First-principles data

According to DFT (PBEsol), LuIrF6 [R-3] has a C33 of 41.55 GPa, a C44 of 30.71 GPa, a ν_H of -0.033, a polycrystalline longitudinal sound velocity of 2.252 km/s, a shear sound speed (polycrystalline) of 1.617 km/s and a Debye temperature from elastic constants of 208.4 K.
According to DFT (PBEsol), La2Pt4ZnAg3 [C222] (+2% biaxial strain in the (100) plane, other dimensions held) has an electronic density of states near the Fermi level (within about 0.2 eV) of 0.368 states/eV per atom, an E_strain of 13.04 meV/atom and a half-trace of the in-plane stress tensor (compression negative) of 4.975 GPa.
At the HSE06 hybrid DFT level, HfTi₃CN [Amm2] shows a calculated energy band gap of 0.00 eV.
According to DFT-LDA, Ag₃In₂Ge [P6/mmm] (remark: without LO-TO splitting) has a highest-frequency Γ mode without LO–TO splitting of 216 cm^-1.
According to r2SCAN meta-GGA, VB [I4₁/amd] has a mean atomic volume of 9.0 Å3/atom. Experimentally, VB (Cmcm) has a volume of 9.16 Å³/atom (295 K, diffraction).
At the DFT-LDA level, BaPdNiSi [R3m] (with the lattice vectors of BaPdNiGa) shows a calculated energy band gap of 0.00 eV.
According to PET-OMat-S (machine-learned potential), WSi₂C₃ [Imm2] (-0.75% strain applied along the [001] axis) has a lowest optical-branch frequency at the BZ center (negative for an imaginary mode) of 146.0 cm^-1.
According to DFT (PBEsol), MgZn₄Se₅ [I-4m2] has a Debye temperature from elastic constants of 262.8 K.
At the MS-PBEl level, Zr₂InAl [Cmmm] shows a ΔE_f of -0.43 eV atom⁻¹.
According to r2SCAN meta-GGA, Cs₂PdF₃Cl [Amm2] has a calculated E_g (direct) of 2.218 eV.
At the DFT (PBEsol) level, MgSO4 [I-4] (-1% uniaxial strain along [001]) shows a lowest optical-branch frequency at the BZ center (negative for an imaginary mode) of 81.70 cm^-1.
At the r2SCAN meta-GGA level, WRuAg2 [I-4m2] shows a ΔE_f of 0.62 eV atom⁻¹.
According to DFT (PBEsol), c-TiS₂ has a mean atomic volume of 18.5 Å3/atom. In experiments on TiS2 (C2/m), the volume is 39.12 Å³/atom (diffraction).
According to r2SCAN meta-GGA, Cu10SnGe [C2/m] has an electronic density of states near the Fermi level (within about 0.4 eV) of 0.276 states/eV per atom.
According to r2SCAN+SOC, Ag2Cu5Al [I4/mmm] has a mean atomic volume of 13.3 Å3/atom.
At the MN15 level, SnSi₅ [P3m1] shows a calculated E_g (direct) of 2.214 eV.
According to DFT-LDA, Pt₄S₇Te [R3m] has a lowest optical-branch frequency at the BZ center (negative for an imaginary mode) of 78.41 cm^-1.
According to rev-vdW-DF2, CaTaIr [P4/nmm] has a calculated energy band gap of 0.00 eV.
According to rev-vdW-DF2, BaIr2P2 [I4/mmm] has an electronic density of states near the Fermi level (within about 0.2 eV) of 0.524 states/eV per atom.
At the DFT (PBEsol) level, NbIrAgPt [Pmmm] shows a ΔE_f of -0.15 eV atom⁻¹.
At the SevenNet-l3i5 (machine-learned potential) level, MoRh₃Al₂ [P4/mmm] shows a Voigt–Reuss–Hill shear modulus of 75.23 GPa, a Hill-averaged Young's modulus of 201.2 GPa, a C11 of 289.0 GPa, a C12 of 159.7 GPa, a C13 of 171.1 GPa and a C33 of 274.7 GPa.
At the PET-MAD-S 1.6 (machine-learned potential) level, NaAlAsH [P6₃mc] (P = 3 GPa) shows a lowest optical-branch frequency at the BZ center (negative for an imaginary mode) of 71.40 cm^-1.
According to r2SCAN meta-GGA, Nb2MoPt [P4/mmm] (on the lattice of Nb2MoCu) has an ab-plane ρ × λ of 7.989 10⁻¹⁶ Ω m² and a ρλ figure of merit for c-axis transport of 6.199 10⁻¹⁶ Ω m².
At the DFT (PBEsol) level, B₂PAs [I-42d] (-3% strain applied along the [110] axis) shows a lowest optical-branch frequency at the BZ center (negative for an imaginary mode) of 212.2 cm^-1.